When the (100) face of monoclinic CuO₁₀P₂Ti₂ [P2₁/c, #14] (terminated by half a plane of Cu, with O beneath, from the bulk band edges) is calculated with DFT-r2SCAN, the electron affinity is 6.3 eV.
When a missing fluorine atom in orthorhombic FO₃ScTe [Pnna, #52] is calculated with r2SCAN with HSE06 band edges (remark: further charges may be stable), the zero phonon line (hole capture at charge -1) is 2.95 eV, the relaxation energy (hole capture at charge -1) is 1.60 eV, the mean phonon energy (hole capture at charge -1) is 43 meV, the classical barrier to nonradiative capture (hole capture at charge -1) is 0.29 eV, the emission peak if radiative (hole capture at charge -1) is 1.36 eV and the emission width at 300 K (hole capture at charge -1) is 0.75 eV.
We ran r2SCAN with HSE06 band edges on lithium on the zinc site in 2H-zinc monosulfide (growth conditions giving the lowest defect formation energy) (remark: further charges may be stable) and found that its formation energy with Fermi level in mid gap is -0.21 eV.
When the (101) face of orthorhombic BaCaSn [Pnma, #62] (BaSn-terminated, with Ba beneath) is calculated with DFT-r2SCAN, the outer atoms move out from slab middle (Sn) is -0.26 Å and the outer atoms move out from slab middle (Ba) is 0.16 Å.
When a missing tin atom in tetragonal ordered BeSn₀.₅Ge₀.₅P₂ [I4̄, #82] (growth conditions giving the lowest defect formation energy) is calculated with r2SCAN with HSE06 band edges, the formation energy with Fermi level in mid gap is 2.29 eV.
When interstitial copper diffusion in ordered Hf₀.₅Zr₀.₅O₂ (ordered ferroelectric, +1 charge state) is calculated with RPA+ on HSE06's orbitals (remark: this method missed its lab check), the migration barrier (along [1 0 0]) is 1.15 eV.
When a missing tellurium atom in monoclinic AlGaTe₃ [Cc, #9] (4a position with (x, y, z) = (0.4, 0.08, 0.65)) is calculated with DD-RSH-CAM (remark: further charges may be stable), the transition level above valence band (0/-1) is 1.55 eV and the transition level below conduction band (0/-1) is 0.06 eV.
We ran DFT-HSE06 on the calcium–barium complex (Ca_Hf–Ba_Hf) in baddeleyite-type hafnium(IV) oxide (remark: the host may rearrange around Ba_Hf–Ca_Hf(-2)) and found that its transition level above valence band (-2/-4) is 2.34 eV and its transition level below conduction band (-2/-4) is 3.34 eV.
We ran r2SCAN with HSE06 band edges on chromium on the yttrium site in monoclinic FNaO₄PY [C2/m, #12] (growth conditions giving the lowest defect formation energy) (remark: further charges may be stable) and found that its formation energy with Fermi level in mid gap is 2.25 eV.
When the fluorine self-interstitial in rutile magnesium difluoride (growth conditions giving the lowest defect formation energy) is calculated with r2SCAN with HSE06 band edges, the formation energy with Fermi level at valence band top (charge +1) is 1.80 eV, the formation energy with Fermi level at valence band top (charge 0) is 2.60 eV and the formation energy with Fermi level at valence band top (charge -1) is 5.76 eV.
We ran DD-RSH-CAM on an interstitial hydrogen atom in monoclinic calcium metavanadate [C2/m, #12] and found that its transition level above valence band (+1/0) is 2.76 eV and its transition level below conduction band (+1/0) is 3.65 eV.
We ran r2SCAN with HSE06 band edges on arsenic on the antimony site in tetragonal GaPt₂SbZr₂ [I4̄2d, #122] (growth conditions giving the lowest defect formation energy) and found that its formation energy with Fermi level at valence band top (charge 0) is 0.26 eV.
We ran r2SCAN with HSE06 band edges on aluminum on the zinc site in tetragonal ordered Mg₀.₅Cd₀.₂₅Zn₀.₂₅O [I4̄2m, #121] (growth conditions giving the lowest defect formation energy) (remark: further charges may be stable) and found that its formation energy with Fermi level in mid gap is -0.95 eV.
When gadolinium on the indium site in orthorhombic AsInS₃ [Cmc2₁, #36] is calculated with DFT-HSE06 (remark: 4f levels left out), the transition level above valence band (0/-2) is 1.44 eV and the transition level below conduction band (0/-2) is 0.05 eV.
When the Ga–Ir exchange defect in orthorhombic Ga₂Ir [Cmcm, #63] (charge: 0) is calculated with DFT-r2SCAN, the energy to exchange two nearby atoms is 1.98 eV.
We ran DFT-r2SCAN on Rh and Sr on each other's sites in Sr4RhO6 [R-3c] (charge: 0) and found that its energy to exchange two nearby atoms is 2.86 eV.
We ran r2SCAN on a learned potential's paths on interstitial hydrogen diffusion in orthorhombic LiBr·H₂O [Cmcm, #63] (ion charge: 1, path: the easiest that leads in all three directions) and found that its migration barrier in all three directions is 0.38 eV.
When the (0001) face of rhombohedral ErLiSe₂ [R3̄m, #166] (terminated by half a plane of Li, with Se beneath) is calculated with DFT-r2SCAN, the surface energy is 0.3 J/m².
We ran r2SCAN with HSE06 band edges on the oxygen self-interstitial in hexagonal diyttrium dioxide sulfide and found that its emission width at 300 K (electron capture at charge +1) is 0.54 eV.
We ran DFT-r2SCAN on a neutral missing titanium atom in rutile titanium(IV) oxide (titanium-rich environment) and found that its formation energy is 14.0 eV.
When a disordered solid solution of Mg₀.₁₀₉Pb₀.₈₉₁S [Fm3̄m, #225] is calculated with DFT-HSE06, the calculated band gap is 1.2 eV.
We ran r2SCAN with HSE06 band edges on an interstitial hydrogen atom in hexagonal Ag₅KS₃ [P6̄2c, #190] and found that its transition level above valence band (+1/0) is 1.18 eV and its transition level below conduction band (+1/0) is 0.03 eV.
When interstitial iron diffusion in rhombohedral lanthanum aluminium oxide [R3̄c, #167] (rhombohedral, neutral) is calculated with DFT-r2SCAN (remark: At the highest saddle the closed shell isn't the lowest electronic state; If the spin changes on the way, to 2 unpaired electrons, the barrier in r2SCAN could be as low as 1.96 eV; If the spin changes on the way, to 2 unpaired electrons, the barrier in HSE06 could be as low as 1.80 eV), the migration barrier (in all three dimensions) is 2.56 eV.
We ran DFT-r2SCAN on lacunar spinel GaS₈V₄ [F4̄3m, #216] and found that its calculated band gap is 0.0 eV. Experimentally, it has a band gap of 0.26 eV (cubic lacunar spinel, single crystal, 300 K, infrared reflectivity).
We ran DFT-HSE06 on the (100) surface of BaP2O6 [P21/c] (ending in O over O and Ba, from the bulk band edges) and found that its ionization energy is 8.2 eV.
We ran DFT-HSE06 on the antimony self-interstitial in PbSb2O6-type calcium metaantimonate and found that its transition level above valence band (+3/+1) is 2.41 eV and its transition level below conduction band (+3/+1) is 2.38 eV.
We ran r2SCAN with HSE06 band edges on fluorine on the oxygen site in orthorhombic Ba₂CaO₆Pd₃ [Fmmm, #69] (Wyckoff position 32p (0.19, 0.12, 0.4), under the most favorable growth conditions for the defect) (remark: further charges may be stable) and found that its formation energy with Fermi level in mid gap is 2.01 eV.
When a dilute solid solution of aluminum in tetragonal B₂V₃ [P4/mbm, #127] is calculated with DFT-r2SCAN (remark: it replaces V; with a chemical potential of -0.31 eV for the replaced atom), the heat of solution from its element is 0.24 eV.
When V migration by the interstitial mechanism in SnO2 [P42/mnm] (rutile, charge +3, unpaired electrons: 2) is calculated with DFT-r2SCAN, the migration barrier (along [0 0 1]) is 0.77 eV and the upper bound on the migration barrier (in all three dimensions) is 1.79 eV.
We ran DFT-r2SCAN on the (111̄) face of monoclinic praseodymium scandium borate (terminated by 3 O, with ScO beneath) and found that its surface energy is 0.9 J/m².
We ran DFT-r2SCAN on the fluorine–sodium complex (Fᵢ–Na_Ca) in fluorite calcium difluoride (remark: the host may rearrange around F_i(+1)) and found that its binding energy (positive if they attract) (Na_Ca(0) + F_i(+1) → Na_Ca–F_i(+1)) is 0.52 eV.
We ran r2SCAN+rVV10 on Cu2TeCl6 [R-3] and found that its exfoliation energy is 16.0 meV/Å², its exfoliation energy is 63 meV/atom and its layer ionisation energy is 6.06 eV.